AlBNP [Cm], -0.5% uniaxial strain along [001] by PET-OMAD-S (machine-learned potential) -> volume 11.7 Å³/atom
Ca₃GeO [Imma] by r2SCAN -> lattice constant a 6.647 Å, lattice constant b 9.404 Å, lattice constant c 6.672 Å, density 3.326 g/cm³, mean distance to the nearest neighbour 2.506 Å; vs experiment: a = 6.69, b = 9.45, c = 6.69 Å (powder X-ray diffraction, on the paper's own axes)
4H-Ge [P6₃/mmc], +3% biaxial strain in the (0001) plane, other dimensions held by LDA -> energy relative to the unstrained cell 20.63 meV/atom, mean in-plane stress, positive in tension 4.682 GPa
As₂Se₃, 2D form by r2SCAN+D3(BJ) -> mean in-plane Young's modulus of the sheet 40.84 N/m
W₄Se₇Te [Pm], -0.8% biaxial strain in the (001) plane by PBE+D3(BJ) -> energy relative to the unstrained cell 1.902 meV/atom, mean in-plane stress, positive in tension -1.820 GPa
Ti₂InC MAX phase, +0.75% biaxial strain in the (11-20) plane by PBEsol -> volume 14.8 Å³/atom
AuCuSn₂ [Imm2] by LDA -> computed band gap 0.00 eV
Ti₄GeSi₇ [C2] by PET-OMAD-S (machine-learned potential) -> volume 14.0 Å³/atom